trigonal CdHg2Te3 (space group P3m1) by SevenNet-0+D3(BJ) (machine-learned potential) => volume 35.1 Å³/atom
trigonal gadolinium scandium oxide (space group P3m1) by DFT-PBEsol => volume 12.4 Å³/atom; vs measured: GdScO3 (Pnma): volume 12.47 Å³/atom (diffraction)
trigonal PbCdS2 (space group P3m1), P = 1 GPa by PET-OMat-S (machine-learned potential) => volume 30.1 Å³/atom
tetragonal zinc(II) sulfate (space group I-4) by PET-OMat-S (machine-learned potential) => volume 15.9 Å³/atom; vs measured: ZnSO4 (Pnma): volume 11.55 Å³/atom (diffraction)
KBe2BO3F2 (space group R32) by DFT-PBEsol => volume 11.8 Å³/atom; vs measured: volume 11.78 Å³/atom (diffraction)
hexagonal KHgAs (space group P63/mmc) by DFT-PBEsol => volume 29.5 Å³/atom; vs measured: volume 29.24 Å³/atom (diffraction)
orthorhombic TaW2 (space group Fmmm) by DFT-PBEsol => volume 16.2 Å³/atom
SrAg4PbO4 (space group C2), -1.5% biaxial strain in the (010) plane by MACE-MPA-0 (machine-learned potential) => volume 18.8 Å³/atom
monoclinic Al2GeSiO7 (space group Cm) by DFT-PBE => volume 10.8 Å³/atom
monoclinic HfVTi2O8 (space group P2) by MACE-MPA-0 (machine-learned potential) => volume 12.4 Å³/atom
AlB2-type magnesium diboride, under uniaxial strain of +1.5% in the [1-100] direction by DFT (r2SCAN) => volume 9.7 Å³/atom; vs measured: unstrained MgB2 (P6/mmm): volume 9.68 Å³/atom (diffraction)
monoclinic Co2Ni2SiGe (space group Pm) by DFT-PBEsol => volume 10.8 Å³/atom
gamma-lithium beryllium silicate, biaxial ε∥ = -1.5%, (001) plane by SevenNet-0 (machine-learned potential) => volume 9.2 Å³/atom; vs measured: unstrained Li2BeSiO4 (Pc): volume 8.88 Å³/atom (diffraction)
orthorhombic Ti3MoN2 (space group Imm2), biaxial ε∥ = -3%, (001) plane by DFT-PBE => volume 12.1 Å³/atom
monoclinic CoNiSi2 (space group P21), under uniaxial strain of +2% in the [001] direction by PET-MAD-S 1.6 (machine-learned potential) => volume 10.8 Å³/atom
hexagonal FeI3O9 (space group P63) by DFT-PBE (remark: not the ground state) => volume 15.7 Å³/atom
hexagonal LaYSc2O6 (space group P-6m2), under uniaxial strain of +1% in the [1-100] direction by PET-OMAD-S (machine-learned potential) => volume 14.2 Å³/atom
cubic ZrCo2 (space group Fd-3m) by EAM (force field) => volume 13.9 Å³/atom; vs measured: volume 13.89 Å³/atom (diffraction)
hexagonal tantalum digermanide (space group P6222) by CHGNet 0.3.0 (machine-learned potential) => volume 16.4 Å³/atom; vs measured: volume 15.79 Å³/atom (diffraction)
orthorhombic Ba2TiSnO6 (space group Pmm2), under uniaxial strain of +1.6% in the [001] direction by PET-OMAD-S (machine-learned potential) => volume 13.5 Å³/atom
monoclinic ZrTi3Si4 (space group Pm), biaxial ε∥ = -2%, (001) plane by PET-OMat-S (machine-learned potential) => volume 15.4 Å³/atom
glaserite-type K3NaCr2O8 by SevenNet-l3i5 (machine-learned potential) => volume 16.8 Å³/atom; vs measured: volume 15.96 Å³/atom (diffraction)
galena (PbS) (space group Fm-3m), +0.75% biaxial strain in the (001) plane by optB86b-vdW => volume 26.7 Å³/atom; vs measured: unstrained PbS (Fm-3m): volume 25.98 Å³/atom (200 K, diffraction)
monoclinic SnGe2SiO8 (space group C2), biaxial ε∥ = -3%, (100) plane by DFT-PBEsol => volume 14.6 Å³/atom